Computed values

Q: What does GGA-PBEsol give for tetragonal ordered Na0.5Li0.5AuSe in P4mm?
A: The lowest optical phonon at the zone centre (negative if imaginary) is -90.36 cm⁻¹.

Task: estimate the GGA-PBE result for ZrMoN2 in R-3m.
Answer: volume 11.2 Å³/atom

Task: estimate the PET-MAD-S 1.6 (machine-learned potential) result for tetragonal CN4Nb3Ta2 in I4/mmm.
Answer: volume 10.9 Å³/atom

Q: What does PBE0@PBE give for monoclinic ordered Sn0.5Ge0.5Si2N4 in Pm (-3% isotropic strain within the (001) plane)?
A: The theoretical smallest direct gap is 4.777 eV.

Q: What does MACE-MPA-0 (machine-learned potential) give for cubic Au4BiPb in F-43m (-1.6% isotropic strain within the (001) plane)?
A: The energy relative to the unstrained cell is 1.850 meV/atom and the mean in-plane stress, positive in tension is -0.855 GPa.

Task: estimate the DFT-LDA result for cubic Mg2Pb in Fm-3m (remark: doubtful).
Answer: density of states within about 0.2 eV of the Fermi level 0.084 states/eV per atom

Task: estimate the DFT-LDA result for trigonal ordered In0.75Ga0.25Se0.5S0.5 in P3m1 (-1.5% isotropic strain within the (0001) plane).
Answer: volume 24.9 Å³/atom

Task: estimate the rSCAN result for LaAlNb2O8 in Cm (remark: doubtful: it includes the strain energy of another functional's geometry).
Answer: formation energy -2.99 eV/atom

Task: estimate the MACE-MPA-0+D3(BJ) (machine-learned potential) result for monoclinic Ga6N8SiZn in Pm.
Answer: bulk modulus 168 GPa

Task: estimate the PET-OMat-S (machine-learned potential) result for monoclinic CrMo2N4Ti in P2/m.
Answer: formation energy -0.66 eV/atom

In experiments on Nb (Im-3m), the volume is 18.56 Å³/atom (diffraction).
Task: estimate the revPBE result for Nb.
Answer: volume 18.3 Å³/atom

In the lab, HfO3Sr (Pnma) shows a band gap of 6.1 eV (film, spectroscopic ellipsometry).
Q: What does GW (G0W0@PBE) give for cubic perovskite HfO3Sr?
A: The theoretical smallest direct gap is 5.951 eV.

Q: What does r²SCAN give for tetragonal GeN4Si2 in I-42d?
A: The static dielectric constant is 9.5.

Q: What does GGA-PBEsol give for SnPbZrHfO6 in Imm2 (on the lattice of SnPbZrTiO6)?
A: The theoretical band gap is 1.47 eV.

Q: What does B3LYP give for cubic AuBr6Cs2In in Fm-3m (remark: doubtful: the k-mesh, or the interpolation on it, may be too coarse)?
A: The theoretical smallest direct gap is 0.630 eV.

As measured, O5Sb2 (C2/c) has a density of 6.7 g/cm³.
Q: What does GGA-PBEsol give for monoclinic O5Sb2 in P2_1/c?
A: The lattice constant a is 9.806 Å, the lattice constant b is 4.870 Å, the lattice constant c is 7.229 Å, the density is 6.646 g/cm³, the mean distance to the nearest neighbour is 1.952 Å and the β of the conventional cell is 110.5 °.

Q: What does PET-OMat-S (machine-learned potential) give for monoclinic MgMnN3Zn in Cc?
A: The formation energy is -0.35 eV/atom.

Q: What does GGA-PBEsol give for tetragonal Co2Si2Zr in I4/mmm (+1.5% isotropic strain within the (001) plane)?
A: The strain normal to the (001) plane is -1.168 %.

Q: What does HSE give for tetragonal CoTe2Zn in P-4m2?
A: The largest spin moment on one atom is 2.352 μB.

Q: What does SevenNet-l3i5 (machine-learned potential) give for orthorhombic GeO6Zr2 in C222?
A: The volume is 23.1 Å³/atom.

Q: What does PBE+rVV10L give for hexagonal Ag6CTe in P-6m2 (remark: doubtful: it includes the strain energy of another functional's geometry)?
A: The formation energy is 0.69 eV/atom.

Q: What does r²SCAN give for monoclinic AsLaP2 in C2/m (+3% isotropic strain within the (010) plane)?
A: The theoretical band gap is 0.00 eV.

Task: estimate the MACE-MPA-0 (machine-learned potential) result for CuFeZr2O6 in R3.
Answer: elastic constant C44 41.65 GPa, Poisson's ratio (Hill average) 0.353, longitudinal speed of sound in a polycrystal 6.337 km/s, transverse speed of sound in a polycrystal 3.018 km/s and elastic Debye temperature 439.2 K

Task: estimate the r²SCAN result for trigonal Ge4SiSn in P3m1 (-2.25% isotropic strain within the (11-20) plane).
Answer: theoretical band gap 0.00 eV